crystal & symmetry & system & theory & remark & result & experiment \\
\hline
orthorhombic KYSn$_{2}$O$_{6}$ & Amm2, orthorhombic & at 5 GPa & MACE-MPA-0 (machine-learned potential) & - & average volume per atom 13.2 Å3/atom & - \\
trigonal SiGe & P3m1, trigonal & (0001) biaxial strain, ε$_{∥}$ = +1.5%, ε$_{⊥}$ = 0 & Tersoff (force field) & - & wavenumber of the lowest-lying optical phonon at the Brillouin zone centre (negative if imaginary) 98.93 cm^-1 & - \\
zinc-blende boron phosphide & F$\bar{4}$3m, cubic & +3% [111] uniaxial strain, lateral dimensions fixed & PET-OMat-S (machine-learned potential) & - & wavenumber of the lowest-lying optical phonon at the Brillouin zone centre (negative if imaginary) 758.2 cm^-1 & - \\
tetragonal KLaTi$_{2}$O$_{6}$ & P4/mmm, tetragonal & +2.4% biaxial strain parallel to (001) & PET-OMat-S+D3(BJ) (machine-learned potential) & - & average volume per atom 12.4 Å3/atom & - \\
cubic antiperovskite trisodium oxybromide & - & - & PBE & - & conduction-band effective mass 0.30 m_e & - \\
trigonal Mg$_{2}$Cd$_{4}$S$_{3}$Se$_{3}$ & P3m1, trigonal & - & r2SCAN & - & average volume per atom 26.2 Å3/atom & - \\
α-TiPd & - & - & AM05 & - & electronic DOS in a window of about ±0.2 eV centered on the Fermi energy 1.187 states/eV per atom; average band velocity magnitude at E$_{F}$ 2.896 10⁵ m/s; total energy with respect to the CsCl structure type -94.21 meV/atom & - \\
monoclinic WMo$_{3}$S$_{6}$Se$_{2}$ & Cm, monoclinic & - & PBE+D3(BJ) & doubtful & conduction-band effective mass 0.55 m_e & - \\
Y & Im-3m & at 6 GPa & PET-MAD-S 1.6 (machine-learned potential) & - & relative enthalpy ΔH (vs. HCP) 104.8 meV/atom & - \\
wurtzite AlN & P63mc & +1% uniaxial strain along [0001] & PBE+D2 & - & average volume per atom 10.6 Å3/atom & unstrained AlN (P63mc): volume 10.43 Å³/atom (diffraction) \\
orthorhombic Ni$_{2}$Ag$_{3}$Cu$_{2}$Ga & Pmmm, orthorhombic & at 6 GPa & PBE & - & calculated band gap 0.00 eV & - \\
triclinic TiSi$_{2}$GeO$_{8}$ & P$\bar{1}$, triclinic & at 8 GPa & rigid-ion Morse (force field) & - & average volume per atom 8.9 Å3/atom & - \\
orthorhombic Mo$_{4}$IrPt$_{3}$ & Pmm2, orthorhombic & - & LDA & - & electronic DOS in a window of about ±0.2 eV centered on the Fermi energy 0.606 states/eV per atom & - \\
cubic SnSi$_{3}$Ge$_{4}$ & P$\bar{4}$3m, cubic & -2.25% biaxial strain parallel to (111) & PBEsol & doubtful: the gap is so narrow that the bands may be crossed or inverted & calculated band gap 0.05 eV & - \\
orthorhombic ZrNbTa$_{2}$Si$_{4}$ & Pmmm, orthorhombic & - & PET-OMat-S (machine-learned potential) & without LO-TO splitting & highest phonon wavenumber at q = 0 (without LO–TO splitting) 381 cm^-1 & - \\
hafnium disulfide & - & 2D sheet & HSE06 & - & ionization potential 6.90 eV & - \\
tetragonal CaScSi & P4/nmm, tetragonal & - & PBE & doubtful: it includes the strain energy of another functional's geometry & formation energy from the elements -0.50 eV/atom & - \\
monoclinic InCu$_{7}$O$_{4}$ & C2/m, monoclinic & -3% biaxial strain parallel to (001) & MACE-MPA-0 (machine-learned potential) & - & wavenumber of the lowest-lying optical phonon at the Brillouin zone centre (negative if imaginary) 33.75 cm^-1 & - \\
rhombohedral AgLiTaNbO$_{6}$ & R3, rhombohedral & - & MACE-MPA-0 (machine-learned potential) & - & average volume per atom 12.0 Å3/atom & - \\
monoclinic Ta$_{3}$NiSi$_{4}$ & Pm, monoclinic & -4.5% biaxial strain parallel to (001) & RPBE & doubtful: the average over energy may be far from the value at the Fermi level itself, and can even change the other way & electronic DOS in a window of about ±0.2 eV centered on the Fermi energy 0.387 states/eV per atom & - \\
rhombohedral Ta$_{2}$CS & R$\bar{3}$m, rhombohedral & - & PET-OMAD-S (machine-learned potential) & - & Voigt–Reuss–Hill shear modulus 68.01 GPa; aggregate Young's modulus Y (VRH) 183.5 GPa; C11 305.1 GPa; C12 105.0 GPa; C13 184.7 GPa; C33 282.6 GPa & - \\
tetragonal LiCaGaP$_{2}$ & I$\bar{4}$m2, tetragonal & - & GW (G₀W₀@PBE) & - & calculated E$_{g}$ (direct) 1.532 eV & - \\
HfZrTiN3 & P3m1 & +1.2% biaxial strain in the (0001) plane & r2SCAN & - & average volume per atom 11.2 Å3/atom & - \\
trigonal Cs$_{2}$NaF$_{3}$ & P$\bar{3}$m1, trigonal & - & PET-MAD-S 1.6 (machine-learned potential) & - & wavenumber of the lowest-lying optical phonon at the Brillouin zone centre (negative if imaginary) 46.86 cm^-1 & - \\